ErSBr (Pmmn) / rVV10+SOC / magnetic moment: 1.0 Bohr magnetons per atom
CrRhGa (No. 156) / PBEsol (remark: doubtful) / magnetic moment: 0.1 Bohr magnetons per atom
SrRhAg₂F₈ (No. 119), pressurized to 8 GPa / PBEsol / magnetic moment: 0.1 Bohr magnetons per atom
CuS₂O₇ (No. 2), pressurized to 3 GPa / B3PW91 / magnetic moment: 0.1 Bohr magnetons per atom
MgV₅O₁₂ (No. 5), +2% [100] uniaxial strain, lateral dimensions fixed / HSE06 / magnetic moment: 0.2 Bohr magnetons per atom
FeMnPtPd₂Ni₃ (No. 6) / PBEsol / magnetic moment: 1.2 Bohr magnetons per atom
Ta₂VSnSe₈ (No. 156) / LDA / magnetic moment: 0.1 Bohr magnetons per atom
TaCo (No. 221) / r²SCAN (remark: not the ground state) / magnetic moment: 0.9 Bohr magnetons per atom
Mn₄Fe₂InGa (No. 47), using the Mn₄Fe₂AlGa cell parameters / r²SCAN / magnetic moment: 1.8 Bohr magnetons per atom
Nb2Fe7 (Fmmm) / OFR2 / magnetic moment: 1.4 Bohr magnetons per atom
FeNi₂Au (No. 166) / PBEsol+SOC / magnetic moment: 1.0 Bohr magnetons per atom
Ba₃IrO₆ (No. 12), -1.2% (010) biaxial strain / PBEsol+SOC / magnetic moment: 0.2 Bohr magnetons per atom
HfCrNb2C4 (C2/m), spins alternating (110) planes / r²SCAN / magnetic moment: 0.0 Bohr magnetons per atom
cubic perovskite AgNiF₃ / HSE06 / magnetic moment: 0.0 Bohr magnetons per atom
NbFe₂ (No. 227) / WC / magnetic moment: 0.9 Bohr magnetons per atom
Mn₂SbBi (No. 166) / HSE06 / magnetic moment: 2.1 Bohr magnetons per atom
LaV₂O₆ (No. 12), +1.5% (010) biaxial strain / vdW-DF2 / magnetic moment: 0.1 Bohr magnetons per atom
CsCr₅Se₈ (No. 12), pressurized to 2 GPa / PBEsol (remark: doubtful: the k-mesh, or the interpolation on it, may be too coarse) / magnetic moment: 1.1 Bohr magnetons per atom
CoPt₁₂Pd₃ (No. 123) / r²SCAN / magnetic moment: 0.3 Bohr magnetons per atom
UPSe (P4/nmm) / PBEsol / magnetic moment: 0.7 Bohr magnetons per atom; vs observed: UPSe (I4/mmm): saturation moment per atom 0.3433 μB (5 K, spontaneous moment from easy-axis magnetisation)
Fe₃Ni₂ (No. 123) / r²SCAN / magnetic moment: 2.0 Bohr magnetons per atom; vs observed: Fe0.6Ni0.4 (alloy, Fm-3m): saturation moment per atom 1.82 μB
Ca₅Mn₅O₁₃ (No. 83) / r2SCAN+rVV10 (remark: not the ground state) / magnetic moment: 0.8 Bohr magnetons per atom
PuRu₂Si₂ (No. 69), +1.2% (001) biaxial strain / r²SCAN (remark: not the ground state) / magnetic moment: 0.0 Bohr magnetons per atom
Rh4NiCu (P3m1) / LDA / magnetic moment: 0.2 Bohr magnetons per atom